First-principles data

BaCu₂O₂ in No. 141, temperature: 300
functional: Boltzmann equation in PET-MAD, on a structure that the potential relaxed and DFT didn't
average lattice thermal conductivity at 300 K from the Boltzmann transport equation with a machine-learned potential: 2.45 W m-1 K-1
κL along the highest-κL direction (BTE, MLIP, 300 K): 2.74 W m-1 K-1
phonon thermal conductivity κph in the direction where it is lowest, from the Boltzmann equation with an ML potential at 300 K: 1.86 W m-1 K-1
κL anisotropy (max/min) at 300 K from the phonon BTE with an ML potential: 1.47
average isotopically pure lattice thermal conductivity at 300 K (BTE, machine-learning potential): 2.46 W m-1 K-1
MLIP-BTE average phonon linewidth normalized by frequency at 300 K: 4.64 %

AcPb₃ in No. 166
functional: r²SCAN
volumetric mass density: 10.87 g/cm³
cohesion energy: 3.48 eV atom⁻¹
DOS at the Fermi level: 0.53 per eV per atom

FeTi₆TaO₁₆ in No. 12
functional: r2SCAN+U
calculated band gap with SOC: 2.39 eV

KNdTi2O6 in Fm-3m, (110) surface
functional: r2SCAN+rVV10
remark: 4f levels left out
ionisation energy: 6.42 eV

Tl₂SrTe₂ in No. 166
functional: rev-vdW-DF2
average volume per atom: 36.7 Å^3/atom

K3La2O4 in P-3m1
functional: r²SCAN
average volume per atom: 22.2 Å^3/atom

Ba2Mg3CdAs4 in P-4m2, carriers: both
functional: HSE06 with spin-orbit coupling where it matters, averaged at 300 K, over all directions
direction-averaged hole mass from HSE06: 0.60 m₀

Mg₃BiSb₅ in No. 24
functional: Boltzmann equation in r2SCAN+rVV10
off-diagonal share of the lattice thermal conductivity at 300 K from r2SCAN Boltzmann transport: 4.99 %
lattice thermal conductivity anisotropy ratio κ_max/κ_min at 300 K (BTE, r2SCAN): 1.85
r2SCAN BTE phonon thermal conductivity κph in the direction of poorest heat conduction at 300 K: 1.26 W m-1 K-1
mean relative phonon linewidth at 300 K (BTE, r2SCAN): 1.43 %
directionally averaged lattice thermal conductivity κL at 300 K from the r2SCAN phonon BTE: 1.78 W m-1 K-1

InVO₃ in No. 186
functional: r2SCAN+U
remark: the magnetic order is undecided
net magnetic moment μ: 0.40 Bohr magnetons per atom

Ag₃SbS₃ (silver thioantimonite) in No. 14
functional: DD-RSH-CAM with spin-orbit coupling
calculated band-gap energy: 2.31 eV
experimental value: Ag3SbS3 (pyrargyrite, R3c): optical gap = 1.93 eV (single crystal, 300 K, synthetic crystal, absorption edge)

ScTiB4 in P6/mmm
functional: phonons alone in r2SCAN, at 300 K
mean free path of conduction electrons at 300 K with the r2SCAN meta-GGA: 17.2 nm

Nb₆Bi in No. 129
functional: r²SCAN
net magnetic moment μ: 0.00 Bohr magnetons per atom

Tl₄SrPbTi₂S₈ in No. 3
functional: r2SCAN+rVV10
average volume per atom: 26.4 Å^3/atom

ZnInN₂ in No. 122
functional: r2SCAN+rVV10
decomposition energy (negative if stable): 317 meV/atom
DOS at the Fermi level: 0.61 per eV per atom

RaPbF₆ in No. 14
functional: r²SCAN
ε_elec from r2SCAN: 2.67

CaLaRu in P4/mmm
functional: r²SCAN
volumetric mass density: 5.21 g/cm³
decomposition energy (negative if stable): 171 meV/atom
cohesion energy: 4.12 eV atom⁻¹
DOS at the Fermi level: 0.65 per eV per atom

K₃TaSeS₃ in No. 160
functional: r2SCAN+rVV10
net magnetic moment μ: 0.00 Bohr magnetons per atom

vacancy-ordered double perovskite cesium tellurium bromide, temperature: 600, bands: hse06, doping: 21
functional: r2SCAN's bands fitted to HSE06's (with spin-orbit coupling)
HSE06+SOC band gap of the bands used (negative for band overlap): 2.41 eV

Al₃SiCN₃ in No. 156
functional: the RPA on the rivals' mixture (on r2SCAN's orbitals)
RPA energy relative to competing phases: 25 meV/atom

NiHfSi₂O₇ in No. 5, temperature: 300
functional: r2SCAN+U
remark: without scattering by spins
largest eigenvalue of κ_lat (r2SCAN+U, phonon BTE, T = 300 K): 3.84 W m-1 K-1
average lattice thermal conductivity of the isotopically pure crystal at 300 K (BTE, r2SCAN+U): 3.64 W m-1 K-1
κL along a at 300 K (BTE, r2SCAN+U): 3.25 W m-1 K-1
lattice contribution to the thermal conductivity along b at 300 K (Peierls–Boltzmann equation, r2SCAN with a Hubbard U correction): 3.79 W m-1 K-1
r²SCAN+U Boltzmann transport lattice thermal conductivity κ_lat along [001] at 300 K: 3.79 W m-1 K-1

BiSb2Te3 in P-3m1, (0001) surface
functional: r2SCAN+rVV10
WF: 4.55 eV

Zr₆NbN₈ in No. 225
functional: r²SCAN
net magnetic moment μ: 0.00 Bohr magnetons per atom

BaFe2S3 in Pmc21
functional: r²SCAN
average volume per atom: 22.5 Å^3/atom
experimental value: BaFe2S3 (Cmcm): volume = 21.70 Å³/atom (diffraction)

BNTe₃ in No. 150
functional: r2SCAN+rVV10
remark: without spin-orbit coupling
calculated band-gap energy: 0.28 eV